Calculated properties

Within optB88-vdW, CsCl-type LaMg is found to have an atomic volume of 30.7 A^3/atom. Measurements on it find a volume of 31.05 Å³/atom (diffraction). NaMgAs (P4/nmm) (-1.5% uniaxial strain along [100]) was studied in DFT (LDA), where its atomic volume equals 21.8 A^3/atom. Experiment gives unstrained NaMgAs (P4/nmm) a volume of 23.18 Å³/atom (diffraction). Within PET-OMAD-S (machine-learned potential), A15 RhNb3 (-1.5% axial strain in the [110] direction) is found to have an atomic volume of 16.6 A^3/atom. As measured, unstrained RhNb3 (Pm-3n) has a volume of 16.73 Å³/atom (diffraction). Within DFT-PBE, MnP-type PdSi (Pnma) (+1.6% biaxial strain in the (010) plane) is found to have an atomic volume of 15.2 A^3/atom. Experimentally, unstrained PdSi (Pnma) has a volume of 14.65 Å³/atom (diffraction). monoclinic Si2TeS3 (C2) was studied in DFT-PBE, where its atomic volume equals 26.5 A^3/atom. Within MACE-MPA-0 (machine-learned potential), monoclinic NiPtCo2 (C2/m) (+1.2% isotropic strain within the (001) plane) is found to have an atomic volume of 12.5 A^3/atom. β-tritin tetranitride was studied in SevenNet-l3i5 (machine-learned potential), where its atomic volume equals 17.4 A^3/atom. Within DFT-PBE, monoclinic HgCdSn3Se5 (Cm) is found to have an atomic volume of 26.6 A^3/atom.